Calculated properties

lithium phosphide (Li3P) (space group No. 225)
functional: r2SCAN0
calculated lowest direct bandgap: 5.331 eV

Zn2InAl3O8 (space group R-3m), at 8 GPa
functional: HSE06
calculated lowest direct bandgap: 4.967 eV

La1 Lu1 O6 Y2 (space group No. 8)
functional: HSE06@PBE
calculated lowest direct bandgap: 5.607 eV

Al2 As1 P1 (space group No. 115)
functional: HSE06@PBE
calculated lowest direct bandgap: 2.151 eV

wurtzite aluminum antimonide (space group No. 186)
functional: GW (G0W0@PBEsol)
calculated lowest direct bandgap: 1.666 eV
expt.: AlSb (F-43m): smallest direct gap 2.22 eV (300 K)

Ge3 Si1 (space group No. 156)
functional: HSE06
calculated lowest direct bandgap: 0.527 eV

B3 In1 N4 (space group No. 215)
functional: PBE
calculated lowest direct bandgap: 3.422 eV

w-BN (space group P63mc), at 4 GPa
functional: GFN1-xTB (tight binding)
calculated lowest direct bandgap: 9.738 eV
expt.: BN (hexagonal (layered), P63/mmc): smallest direct gap 6.42 eV (film, 300 K, photocurrent excitation spectroscopy)

HfSiO4 (space group P2)
functional: HSEsol
calculated lowest direct bandgap: 6.372 eV

beryllium fluoride (BeF2) (space group No. 72)
functional: PBE0@PBE
calculated lowest direct bandgap: 11.35 eV

C2 Si1 Zr1 (space group No. 156), (0001) in-plane biaxial strain of +1.6%
functional: LDA
calculated lowest direct bandgap: 0.962 eV

Al1 N2 Sc1 (space group No. 156), -2.4% uniaxial deformation along [11-20]
functional: GW (G0W0@PBEsol)
calculated lowest direct bandgap: 4.526 eV

PbGeO2 (space group Cm)
functional: PBE
calculated lowest direct bandgap: 1.667 eV

Hf1 Se4 Zr1, free-standing 2D crystal, isotropic in-plane strain of +3%
functional: HSE06@PBE
calculated lowest direct bandgap: 1.776 eV

Al1 B3 N3 P1 (space group No. 25)
functional: HSE06@PBE
calculated lowest direct bandgap: 2.599 eV

As6 Ga1 In5 (space group No. 115), in the unit cell of In5GaSb6
functional: PBE0
remark: doubtful: the run may have ended in a false, metastable or unconverged electronic or spin state
calculated lowest direct bandgap: 0.545 eV